First-principles data

ThV53 in Pm-3m by PBEsol -> formation energy 0.02 eV/atom
Y-Pd compound Y2Pd in I4/mmm, tetragonal, without spin polarization by r2SCAN -> mass density 6.05 g/cm3, cohesion energy 4.66 eV/atom, density of states at the Fermi level 0.816 per eV per atom
LaYI2Cl4 in Amm2, orthorhombic by HSE06 -> calculated VBM–CBM gap 3.72 eV
OsSi2 (osmium silicide) in C2/m, monoclinic, (110) facet by r2SCAN -> E_surf 1.85 J/m^2
Zn35OTe27S7 in P1, triclinic by HSEsol -> calculated VBM–CBM gap 1.61 eV
Ga2AsP in Pmc21 by the study of doping limits (r²SCAN+rVV10, against HSE06's band edges) -> VBM-referenced Fermi energy at the hole-doping limit -1.01 eV, upper limit of the Fermi level under n-type doping, measured down from the CBM -0.06 eV
Ni-Pt compound Ni7Pt in Fm-3m, cubic, (111) facet, slab: large by RPBE -> DFT-RPBE H2O adsorption energy -0.14 eV, DFT-RPBE NH3 adsorption energy -0.56 eV, difference in adsorption energies ΔΔE_ads(H2O − NH3) at the RPBE level 0.43 eV
Ag3NiF6 (silver nickel fluoride) in P21/c, monoclinic by r²SCAN+U -> volume per atom 13.4 Å³ per atom
Ti2Al5Ge (titanium aluminum germanide) in Cmmm, orthorhombic by r2SCAN -> mass density 4.05 g/cm3, formation energy ΔE_cp relative to the most competing phases 6 meV/atom, cohesion energy 4.32 eV/atom, density of states at the Fermi level 0.27 per eV per atom
Gd-Ga compound GdGa in Cmcm, orthorhombic, (010) facet by r2SCAN -> WF 2.83 eV
CaV3O8 (calcium vanadium oxide) in C2/m, monoclinic, (001) facet by r2SCAN -> E_surf 0.64 J/m^2
Pd-Pt-In compound PdPtIn2 in P-3m1, trigonal by r2SCAN -> volume per atom 18.9 Å³ per atom
InTe2 (indium telluride) in I4/mcm, tetragonal by r²SCAN+rVV10 -> formation energy -0.12 eV/atom
Ga2Te3 (gallium telluride) in C2221, orthorhombic, (010) facet by r²SCAN+rVV10 -> E_surf 0.46 J/m^2
Hf3CoSi3 (hafnium cobalt silicide) in Cmcm, orthorhombic by r2SCAN -> average formation energy E_f for a vacancy set 2.64 eV
Ti5Ta2Ir2C6 (titanium tantalum iridium carbide) in R-3m, rhombohedral by r2SCAN -> shear modulus 156 GPa, Young modulus 393 GPa
KBa4Sr3Bi3Te3(100) in P21/m, monoclinic by r²SCAN+rVV10 (remark: perhaps lowered by a distortion) -> E_surf 0.51 J/m^2
CaGa2O4 in Fd-3m, (100) surface, another cut by r2SCAN (remark: may be polar) -> E_surf 1.35 J/m^2
Y-Pd-Cu compound Y5Pd2Cu2 in I4/mmm, tetragonal by r2SCAN (remark: the magnetic order is undecided) -> net magnetic moment μ 0.13 μ_B/atom
YSb3S4Br4 in Pm, (101) surface by r2SCAN -> E_surf 0.12 J/m^2
NbO2 (niobium oxide) in P21/c, monoclinic by G0W0@r²SCAN (with r²SCAN's spin-orbit coupling added) -> calculated spin-orbit-corrected G0W0 minimum direct gap 1.23 eV, calculated offset of the smallest direct gap above the band gap in G0W0 with SOC 0.00 eV
SrTeO3 in P21/m, monoclinic by r²SCAN+rVV10 -> mass density 5.40 g/cm3, formation energy ΔE_cp relative to the most competing phases 27 meV/atom, cohesion energy 4.72 eV/atom [observed: SrTeO3 (phase not stated): density = 4.82 g/cm³]
La6N5F in C2/c by r2SCAN -> mass density 6.92 g/cm3, formation energy ΔE_cp relative to the most competing phases -31 meV/atom, cohesion energy 5.87 eV/atom, density of states at the Fermi level 0.26 per eV per atom
Ba2SrH4Cl2 in I4/mmm, tetragonal by an estimate of Ce³⁺'s light (r²SCAN+U ΔSCF and a learned potential's force constants) -> estimated Stokes shift of the Ce³⁺ emission 0.46 eV, estimated bandwidth of each component of the Ce³⁺ emission doublet at room temperature 366 meV